ordered Hf0.25Zr0.75O2 [P-4m2] by HSE06@PBE -> theoretical band gap 6.2 eV
PbSnS2 [C2/m] by GW (G0W0@PBEsol) (remark: doubtful: the step to a band edge, which was taken from another method's bands, may not hold here) -> theoretical band gap 0.0 eV [experiment: PbSnS2 (Pnma): optical gap 1.05 eV]
infinite-layer SrFeO2, no spin by HSE03 -> theoretical band gap 0.0 eV
Zn3STe2 [C222], -1.2% biaxial strain in the (001) plane by HSE06@PBE -> theoretical band gap 2.0 eV
CaGa2P2 [R-3m], on the lattice of CaGa2As2 by DFT (PBE) -> theoretical band gap 0.0 eV
SnGeSeTe [R3m], +1% biaxial strain in the (11-20) plane by PBE0@PBE -> theoretical band gap 1.1 eV
ordered Ga0.5Al0.5N [P3m1], at 0.5 GPa by B3LYP -> theoretical band gap 4.4 eV
Ta2W2CN [P2/m], -0.75% uniaxial strain along [100] by DFT (PBEsol) -> theoretical band gap 0.0 eV
Mo2As3 [C2/m] by rSCAN -> theoretical band gap 0.0 eV
demicheleite-(Br) (BiSBr) by HSE06 hybrid DFT -> theoretical band gap 2.6 eV [experiment: band gap 1.95 eV (experimental value quoted from Springer Materials)]
hexagonal diamond Si [P63/mmc] by B3PW91 -> theoretical band gap 1.8 eV [experiment: band gap 1.2 eV (4-layer polytype, optical transmission)]
ordered CdS0.5Te0.5 [P3m1], +1.5% biaxial strain in the (0001) plane, other dimensions held by DFT (PBEsol) (remark: doubtful: the gap is so narrow that the bands may be crossed or inverted) -> theoretical band gap 0.0 eV
Ta2TiVC4 [P2/m], +2% biaxial strain in the (010) plane, other dimensions held by rev-vdW-DF2 -> theoretical band gap 0.0 eV
Mg2SnGeO6 [R3] by HSE06@PBE -> theoretical band gap 4.6 eV
Se [P3121] by HSE06 hybrid DFT -> theoretical band gap 1.1 eV [experiment: band gap 1.79 eV (hexagonal (grey, metallic), 300 K)]
Ba2OS [R-3m], -1% biaxial strain in the (0001) plane by DFT (PBEsol) -> theoretical band gap 1.9 eV
CsCl-type CsI [Pm-3m], -1.2% biaxial strain in the (110) plane by DFT (PBEsol) -> theoretical band gap 3.6 eV [experiment: CsI (Pm-3m): band gap 6.14 eV (at 9 K, by three-photon spectroscopy, on a single crystal)]
Zr3GeO8 [Amm2], on the lattice of Zr3HfO8 by DFT (PBE) -> theoretical band gap 2.2 eV
SnSiO4 [Cmmm], +1.5% biaxial strain in the (001) plane, other dimensions held by HSE06@PBE -> theoretical band gap 3.3 eV
MgZnO2 [R-3m] by GW (G0W0@PBE) -> theoretical band gap 4.5 eV [experiment: Mg0.5Zn0.5O (alloy): band gap 4.5 eV (film)]
Ge2ZrTiO6 [Amm2] by DFT (PBE) -> theoretical band gap 2.6 eV
SiO2 [Ima2], -1.6% biaxial strain in the (001) plane by GLLB-SC -> theoretical band gap 10.3 eV [experiment: unstrained SiO2 (phase not stated): band gap 9.0 eV (indirect)]
Na5AgF6 [P2/m], +2.4% uniaxial strain along [100] by PBE0 -> theoretical band gap 5.2 eV
NbMoS3Se [P3m1], -1% uniaxial strain along [1-100] by GFN1-xTB (tight binding) -> theoretical band gap 0.0 eV